First-principles data

Ti2MnF9 [P-3m1] by r2SCAN meta-GGA → N(E) within ~0.4 eV of EF 0.287 states/eV per atom, spin polarisation near the Fermi level 92.35 %, largest local spin magnetic moment μ_spin 4.390 μ_B
W2CrTe4Se2 [P3m1], spins alternating (0001) planes by rev-vdW-DF2 → mean atomic volume 24.5 Å³ per atom
ordered Cs0.5K1.5S [#72] by MACE-MPA-0 (machine-learned potential) → aggregate shear-wave velocity VS 1.962 km/s, Debye temperature from elastic constants 193.8 K
ZnSiS [#156] by rev-vdW-DF2 → N(E) within ~0.2 eV of EF 0.304 states/eV per atom, mean Fermi velocity ⟨vF⟩ 8.607 10⁵ m/s, GH 23.87 GPa, Young's modulus (Voigt–Reuss–Hill average) 63.85 GPa, elastic constant C11 108.8 GPa, elastic constant C12 31.07 GPa
lead(II) oxalate [#15], +1.6% (010) biaxial strain by rev-vdW-DF2 (remark: doubtful) → electron effective mass m* 3.14 m_e
W4S2Te3Se3 [#6] by r2SCAN+rVV10 → mean atomic volume 21.8 Å³ per atom
Mg2RhCuO6 [#146] by PET-OMat-S (machine-learned potential) → B0 146 GPa
orthorhombic iron disilicide, +1.5% (100) biaxial strain by GLLB-SC → electron effective mass m* 3.89 m_e
calcium thioaluminate [#97], -0.8% strain applied along the [100] axis by HSE06 hybrid DFT → computed lowest direct band-gap energy E_dir 4.763 eV; vs observed: unstrained CaAl2S4 (Fddd): band gap 4.83 eV (single crystal, 13 K, optical absorption)
ScIrRuB2 [#119] by DFT-LDA (remark: doubtful: it includes the strain energy of another functional's geometry) → ΔEf -0.59 eV atom⁻¹
ZrVTi2Si4 [Pmmm] by PET-OMat-S (machine-learned potential) → ΔEf -0.44 eV atom⁻¹
Al7N3Sb2As2 [#1] by SevenNet-l3i5 (machine-learned potential) (remark: without LO-TO splitting) → highest phonon wavenumber at q = 0 (without LO–TO splitting) 497 cm⁻¹